Simulation summary

| compound | space group | system | lab value | method | theoretical band gap [eV] |
|---|---|---|---|---|---|
| BaSrZrGeO6 | F-43m | in the unit cell of BaSrZrSnO6 | - | PBE0@PBE | 5.59 |
| TaNbO5 | Pmm2 | - | - | HSE06@PBE | 3.94 |
| barium zinc fluoride | Cmc2_1 | under uniaxial strain of +0.5% in the [100] direction | - | GGA-PBEsol | 4.62 |
| Ga4TeSe2S | P3m1 | - | - | GW (G₀W₀@PBE) | 1.39 |
| KSnAs | P63mc | - | band gap = 0.65 eV (powder, diffuse reflectance) | GW (G₀W₀@PBE) | 0.82 |
| HfW2MoN4 (hafnium tungsten molybdenum nitride) | P-6m2 | under uniaxial strain of +1.5% in the [0001] direction | - | GGA-PBE | 0.00 |
| Ga3AlN4 (gallium aluminum nitride) | P-43m | under uniaxial strain of +1% in the [111] direction | Ga3AlN4 (alloy, P63mc): band gap = 3.95 eV (film, 106 nm, 300 K, spectroscopic ellipsometry) | PBE+SOC | 2.15 |
| Ga2NP | P3m1 | ordered, space group P3m1, 25% unlike pairs | - | GGA-PBEsol | 0.00 |